DFT results

* Ag2PdO3 (Cm): HSE06 calculated minimum direct energy gap 1.60 eV
* CaGa2Te2S2 (R-3m): HSE06+D3 calculated minimum direct energy gap 2.36 eV, density 4.42 g/cc, E_hull (compound itself excluded from the hull) 18 meV per atom
* GaAl3N4 (P-43m): HSE06 calculated minimum direct energy gap 4.63 eV [lab value: Al0.75Ga0.25N (alloy, wurtzite, P63mc): band gap = 5.25 eV (film, 300 K, deep-UV photoluminescence)]
* LaBi2Al5S12 (I41/acd): r²SCAN calculated minimum direct energy gap 2.48 eV
* GeSb2I2 (R-3m): HSE06+D3 calculated minimum direct energy gap 0.96 eV, density 5.75 g/cc, E_hull (compound itself excluded from the hull) 70 meV per atom
* SrCaIn4Sb2As2 (P-3m1): HSE06+D3 calculated minimum direct energy gap 0.24 eV, density 5.67 g/cc, E_hull (compound itself excluded from the hull) 25 meV per atom
* SrZn2Sb2 (Pnma): HSE06 calculated minimum direct energy gap 0.61 eV [lab value: SrZn2Sb2 (P-3m1): band gap = 0.27 eV (polycrystal, thermal gap from the Seebeck maximum)]
* chalcopyrite magnesium silicon arsenide (I-42d): HSE06 calculated minimum direct energy gap 1.78 eV, calculated E_gap with SO coupling 1.73 eV [lab value: band gap = 1.83 eV]
* YHS (P63/mmc): r2SCANh calculated minimum direct energy gap 3.06 eV, density 4.46 g/cc, E_hull (compound itself excluded from the hull) 10 meV per atom
* (NO)(SO2)(BF4) (P1): HSE06 calculated minimum direct energy gap 3.57 eV
* GeSi2N4 (Cc): HSE06 calculated minimum direct energy gap 5.33 eV, calculated E_gap with SO coupling 5.24 eV
* Lu3Cu3Sb4 (I-43d): HSE06 calculated minimum direct energy gap 0.82 eV
* In4AsP3 (Amm2): HSE06 calculated minimum direct energy gap 1.11 eV
* wurtzite cadmium selenide: HSE06 calculated minimum direct energy gap 1.58 eV, calculated E_gap with SO coupling 1.45 eV [lab value: band gap = 1.74 eV (300 K)]
* CuScTe2 (P3m1): HSE06 calculated minimum direct energy gap 1.48 eV, calculated E_gap with SO coupling 0.57 eV
* Ga2OF4 (P21/c): HSE06 calculated minimum direct energy gap 4.99 eV